{"compound": "spinel Cu2GeO4", "method": "GGA-PBEsol", "remark": "doubtful", "avg. NN distance rNN [Å]": 1.842, "c-axis lattice parameter [Å]": 9.855, "average distance d_avg from Ge to the 4 nearest atoms [Å]": 1.803, "expt.": "a = 5.594, c = 9.362 Å (50 K, neutron powder diffraction)"}
{"compound": "ordered Cs0.2K0.8", "space_group": "C2/m, monoclinic", "system": "(010) surface, 11.0 Å film", "method": "LDA", "avg. NN distance rNN [Å]": 4.376, "film thickness measured between the outermost atomic centers [Å]": 7.882, "shortest interatomic distance d_min [Å]": 4.290}
{"compound": "umangite (Cu3Se2)", "system": "(100) surface, 9.6 Å film", "method": "GGA-PBE", "avg. NN distance rNN [Å]": 2.364, "film thickness measured between the outermost atomic centers [Å]": 9.313, "shortest interatomic distance d_min [Å]": 2.316}
{"compound": "Zr4TaC5", "space_group": "I4/mmm, tetragonal", "system": "(110) surface, 4.6 Å film", "method": "GGA-PBEsol", "avg. NN distance rNN [Å]": 2.195, "film thickness measured between the outermost atomic centers [Å]": 2.262, "shortest interatomic distance d_min [Å]": 2.083}